We ran MACE-MPA-0+D3(BJ) (machine-learned potential) on CaZn7O8 [P3m1, No. 156] and found that its volume is 12.7 Å³/atom. When MoRu6Co3 [P3m1] (+1% biaxial strain in the (10-10) plane) is calculated with SevenNet-l3i5 (machine-learned potential), the volume is 13.5 Å³/atom. We ran r²SCAN on Gd2CN2O2 [P-3m1, No. 164] (+1.5% (0001) biaxial strain) and found that its volume is 14.8 Å³/atom. We ran SevenNet-0 (machine-learned potential) on Mg3MoN4 [Pmn2_1, No. 31] (-0.75% (010) biaxial strain) and found that its volume is 13.0 Å³/atom. We ran SevenNet-l3i5 (machine-learned potential) on Fe4Co4PtNi [Amm2, No. 38] and found that its volume is 11.5 Å³/atom. When ScMnSe3 [Pnma, No. 62] is calculated with r²SCAN, the volume is 21.1 Å³/atom. When Pd2Pt2Al [I4/mmm] (+1% uniaxial strain along [100]) is calculated with EAM (force field), the volume is 15.2 Å³/atom. We ran MACE-MPA-0 (machine-learned potential) on MgTaCo2 [Fm-3m, No. 225] and found that its volume is 13.8 Å³/atom. We ran r²SCAN on dolomite CaMgC2O6 [R-3, No. 148] (+1.6% strain applied along the [11-20] axis) and found that its volume is 10.7 Å³/atom. As measured, unstrained CaMgC2O6 (R-3) has a volume of 10.67 Å³/atom (diffraction). We ran GGA-PBEsol on Sc3Au2Al4 [C2/m, No. 12] and found that its volume is 17.9 Å³/atom. When LaPt3 [Pm-3m, No. 221] is calculated with LDA, the volume is 17.8 Å³/atom. Experimentally, LaPt3 (Pm-3m) has a volume of 16.91 Å³/atom (diffraction). We ran rVV10 on hexagonal close-packed argon (remark: doubtful: two programs disagree under rVV10) and found that its volume is 34.6 Å³/atom.